First-principles data

MoTa2VO8 (Cm), -1% biaxial strain in the (001) plane
functional: revPBE
highest spin moment of any atom: 1.991 μ_B

K2Cr8O17 (C2/m)
functional: r2SCAN meta-GGA
highest spin moment of any atom: 2.360 μ_B

HgCoO2 (Pna21)
functional: r2SCAN meta-GGA
highest spin moment of any atom: 2.620 μ_B

Fe6NbPb4O16 (C2)
functional: PBE+U
highest spin moment of any atom: 4.190 μ_B

GeCrTe3, nanosheet, +0.8% biaxial strain in its plane
functional: DFT-LDA
highest spin moment of any atom: 2.783 μ_B

Mn21In2P6 (Fm-3m)
functional: DFT (PBE)
highest spin moment of any atom: 3.250 μ_B

CdCoF4 (Cmmm), on the lattice of MgCoF4
functional: mBJ
highest spin moment of any atom: 2.833 μ_B

Mn2HfTiO6 (R3), +1% biaxial strain in the (0001) plane
functional: DFT (PBEsol)
highest spin moment of any atom: 4.540 μ_B

potassium trifluoronickelate (P4/mmm), at 1.5 GPa
functional: DFT (PBEsol)
highest spin moment of any atom: 1.640 μ_B
measured: KNiF3 (perovskite, Pm-3m) at ambient pressure: ordered moment = 2.2 μB (for Ni)

LiHgNiF6 (P-31c)
functional: PBE+U
highest spin moment of any atom: 2.310 μ_B

Na2KCrF6 (Fm-3m)
functional: MS2
highest spin moment of any atom: 2.717 μ_B

Na2Mn2PAs (P4mm)
functional: DFT (PBEsol)
highest spin moment of any atom: 3.269 μ_B

LaBiFe2O6 (R3)
functional: DFT (PBE)
highest spin moment of any atom: 3.696 μ_B

CrMn2SbO6 (P21/c)
functional: PBE+U
highest spin moment of any atom: 4.620 μ_B
measured: ordered moment = 4.8 μB (for Mn, 2 K, neutron powder diffraction)

RbFe2Se3 (Cmcm), on the lattice of CsFe2Se3
functional: HSEsol
highest spin moment of any atom: 3.623 μ_B

MgMnTe2 (P-3m1)
functional: WC
remark: not the ground state
highest spin moment of any atom: 4.077 μ_B

Sr2MnO3Cl (P4/nmm), spins alternating (100) planes
functional: rSCAN
highest spin moment of any atom: 3.623 μ_B

hexagonal gadolinium sesquioxide (P-3m1), +0.5% biaxial strain in the (0001) plane
functional: LDA (VWN)
highest spin moment of any atom: 6.875 μ_B

AgMnZrO4 (Imma)
functional: r2SCAN meta-GGA
highest spin moment of any atom: 3.760 μ_B

Na5CoSO2 (P4/mmm), -1.5% biaxial strain in the (001) plane
functional: PBE+U
highest spin moment of any atom: 1.925 μ_B

Ba4RuCoO8 (Cmmm)
functional: r2SCAN meta-GGA
highest spin moment of any atom: 2.040 μ_B

SbNi2AlO6 (R3), -1% biaxial strain in the (0001) plane
functional: DFT (PBE)
highest spin moment of any atom: 1.467 μ_B
elastic strain energy: 2.400 meV/atom
direction-averaged in-plane stress σip (positive for tension): -3.520 GPa

KFeGeO4 (P31c)
functional: r2SCAN meta-GGA
highest spin moment of any atom: 4.040 μ_B

TaTi2MoCN3 (P3m1)
functional: HSE03
highest spin moment of any atom: 0.450 μ_B